Calculations on Mn₂AsPO₈ [Pc] with PBE+U yield a volume of 16.4 Å³ per atom.
Calculations on Co3Cu2 [P3m1] (-2% biaxial strain in the (0001) plane) with PET-OMat-S (machine-learned potential) yield a volume of 10.9 Å³ per atom.
With PBE+D3(BJ), we obtain for W3ReSe6Te2 [Pmm2] a volume of 21.0 Å³ per atom.
With GGA-PBEsol, we obtain for PtPd₂NiSi₄ [Pm] (+1.5% biaxial strain parallel to (001), zero out-of-plane strain) a mean nearest-neighbour distance of 2.390 Å, a minimum first-shell distance around Si of 2.361 Å and a longest Si–neighbour distance in the first coordination sphere of 2.896 Å.
With PET-OMAD-S (machine-learned potential), we obtain for Li₂GeMoO₆ [R3̄] a volume of 9.5 Å³ per atom.
Calculations on Ge3Sn2C3 [P3m1] (+3.6% uniaxial strain along [0001]) with rev-vdW-DF2 yield a D(E) averaged from about 0.2 eV below to about 0.2 eV above EF of 0.323 states/eV per atom, an energy difference ΔE with respect to the unstrained lattice of 5.183 meV/atom and a σ (uniaxial, tension positive) of 2.557 GPa.
Calculations on Hf₂ZrTiO₈ [C222] (under biaxial strain of +2.4% in the (001) plane) with GGA-PBE yield a volume of 13.8 Å³ per atom.
Calculations on Zr₃Cu₄Ge₂ [P6̄2m] with r2SCAN+rVV10 yield a D(E) averaged from about 0.2 eV below to about 0.2 eV above EF of 0.338 states/eV per atom.
With PET-OMAD-S (machine-learned potential), we obtain for ordered Ta₂.₅Nb₀.₅Sb [P4̄m2] (under biaxial strain of -2% in the (001) plane) an energy difference ΔE with respect to the unstrained lattice of 18.40 meV/atom and an average in-plane normal stress (+ tensile, − compressive) of -8.453 GPa.
With GGA-PBE, we obtain for NaMnAsO₄ [Pnma] (remark: not the ground state) a volume of 13.2 Å³ per atom. When NaMnAsO4 (Pnma) is measured, the volume is 12.76 Å³/atom (diffraction).
Calculations on SnCSi2O8 [P3m1] with r²SCAN (remark: doubtful: it includes the strain energy of another functional's geometry) yield a formation enthalpy of -1.97 eV per atom.
With GGA-PBEsol, we obtain for AlCu [R3̄m] (under biaxial strain of +2.4% in the (101̄0) plane) a D(E) averaged from about 0.2 eV below to about 0.2 eV above EF of 0.330 states/eV per atom.
With r²SCAN, we obtain for Ga₄P₂AsSb [R3m] a lowest zone-center optical phonon frequency (negative if imaginary) of 43.80 1/cm.
Calculations on Cd₃S₂Se [I4/mmm] with PET-MAD-S 1.6 (machine-learned potential) yield a volume of 21.1 Å³ per atom.
Calculations on TiNbSi₂ [Pmm2] with PET-OMat-S (machine-learned potential) yield a volume of 15.5 Å³ per atom.
With PET-OMAD-S (machine-learned potential), we obtain for Cs₂TiBrI₅ [I4mm] a c44 of 8.30 GPa.
Calculations on Mn₃Au₂Al [Fd3̄m] with GGA-PBE yield a total magnetic moment per atom of 1.96 μB per atom.
With HSEsol, we obtain for LaCuOSe [P4/nmm] (-2.4% biaxial strain parallel to (001), zero out-of-plane strain) a theoretical lowest direct bandgap of 2.597 eV. Measurements on unstrained LaCuOSe (P4/nmm) find a band gap of 2.8 eV (direct).
Calculations on Mg5S3Se2 [R3m] with PET-MAD-S 1.6+D3(BJ) (machine-learned potential) yield a modulus of rigidity (Hill average) of 18.48 GPa, a Young's modulus E in the Hill approximation of 49.83 GPa, a c11 of 82.32 GPa, a c12 of 45.01 GPa, a c13 of 37.14 GPa and a c33 of 88.66 GPa.
Calculations on RuNiBi2 [P-3m1] (+1.6% biaxial strain in the (0001) plane) with r²SCAN yield a D(E) averaged from about 0.2 eV below to about 0.2 eV above EF of 0.698 states/eV per atom.
With GGA-PBE, we obtain for CdSnSSe [P4/mmm] (4 GPa) a unit-cell parameter a of 4.034 Å, a lattice parameter c of 5.588 Å, a D_calc of 6.248 g/cm³, a mean nearest-neighbour distance of 2.794 Å, a minimum first-shell distance around Sn of 2.794 Å and a longest Sn–neighbour distance in the first coordination sphere of 2.853 Å.
With LAK, we obtain for Ca₂FeTaO₆ [P4/mmm] (remark: doubtful: it includes the strain energy of another functional's geometry) a formation enthalpy of -2.91 eV per atom.
With GGA-PBE, we obtain for ZrV₄N₅ [R3̄m] a D(E) averaged from about 0.2 eV below to about 0.2 eV above EF of 0.705 states/eV per atom.
With PET-OMat-S (machine-learned potential), we obtain for CoNi4Si10 [Immm] (-2.4% biaxial strain in the (001) plane) a volume of 12.8 Å³ per atom.